Calculated properties

Calculations on LaRuSi (P4/nmm) with r²SCAN yield a mean atomic volume of 21.6 Å³/atom. Experiment gives it a volume of 20.92 Å³/atom (diffraction).

With r²SCAN, we obtain for cubic Zn2Zr4N (Fd-3m) a heat of formation of -0.79 eV/atom.

Calculations on orthorhombic VCu2CsS4 (P2221) with r2SCAN+rVV10 yield a magnetization M of 0.00 μB/atom.

Calculations on α-InCuSe2 with r2SCAN+rVV10 yield a G of 23 GPa and a modulus of elasticity of 61 GPa. Experimentally, it has a shear modulus of 21.81 GPa (polycrystal, 295 K, from pulse-echo speeds of sound) and a Young's modulus of 68.8 GPa (chalcopyrite, ultrasound).

With r2SCAN+rVV10, we obtain for a (11-1) slab of monoclinic Ta2Y5O12 (C2/m) a γ_surf of 1.39 J m⁻².

Calculations on Zr7VFeNi7As8 (Pm) with r²SCAN yield a ρ of 8.02 g/cc, an energy relative to the most stable decomposition products of 53 meV per atom, an atomization energy per atom of 5.22 eV/atom and a DOS(E_F) of 0.51 per eV per atom.

Calculations on the (010) surface of YSnGe (Cmcm) with r²SCAN yield a γ_surf of 0.99 J m⁻².

Calculations on Sc6Nb3C8 (P-1) with r²SCAN yield a magnetization M of 0.05 μB/atom.

With HSE, we obtain for tetragonal InCuBa2O3Te (P4/nmm) a magnetization M of 0.00 μB/atom.

With r2SCAN+rVV10, we obtain for tetragonal Ca3SrSe2S2 (I4/mmm) a G of 38 GPa and a modulus of elasticity of 93 GPa.

With G₀W₀@r2SCAN, we obtain for triclinic Rb4Nb4SbO24B7 (P1) (start: r²SCAN) a minimum direct G0W0 band gap (r2SCAN starting point) of 5.63 eV and an energy of the minimum direct gap above E_g in r²SCAN-based G₀W₀ of 0.03 eV.

With r²SCAN, we obtain for triclinic Nb3Sc3F20 (P1) a calculated lowest direct bandgap of 0.18 eV.

Calculations on Cu on Ga's site in CaGaGeN3 (Cc) with r2SCAN, against HSE06's band edges yield a donor ionization energy ΔE_D from the conduction band edge of 3.04 eV, an acceptor ionization energy of 1.57 eV and a depth of the deepest copper defect level of 1.57 eV.

With HSE, we obtain for chalcopyrite CdSnAs2 (I-42d) a calculated lowest direct bandgap of 0.22 eV and a ρ of 5.57 g/cc. When it is measured, the band gap is 0.26 eV (chalcopyrite) and the density is 5.72 g/cm³ (chalcopyrite).

Calculations on a N-on-O substitution (NO) in zircon-type ZrSiO4 with the study of a defect (r2SCAN, against HSE06's band edges) yield a defect formation energy for a midgap Fermi level, minimized over the allowed atomic chemical potentials of 1.67 eV.

Calculations on NbCoGa5 (P4/mmm) with BEEF-vdW yield a magnetization M of 0.00 μB/atom.